Computed values

Zr2SnPtSe8 [P3m1]; HSE06+D3(BJ); calculated energy band gap 0.20 eV
cesium thallium niobium selenide CsTl2NbSe4 [I-42m, #121], fixed RbTl2NbSe4 cell; DD-RSH-CAM; calculated energy band gap 3.02 eV
tau-MnAl, -0.5% strain applied along the [100] axis; r²SCAN; calculated energy band gap 0.00 eV
Pt4S3Se2Te3 [P3m1, #156]; HISS; calculated energy band gap 0.00 eV
ZnCP2 [C2/m, #12]; HSE06; calculated energy band gap 0.00 eV
intermetallic Ta3V2W [Cmmm, #65], fixed Ta3Nb2W cell; PBEsol; calculated energy band gap 0.00 eV
strontium zinc fluoride SrZnF5 [C2/c, #15]; HSE06; calculated energy band gap 0.00 eV
Li2O [Pnma], +1.2% biaxial strain in the (001) plane; HSE06; calculated energy band gap 7.38 eV; vs measured: unstrained Li2O (Fm-3m): band gap 8.0 eV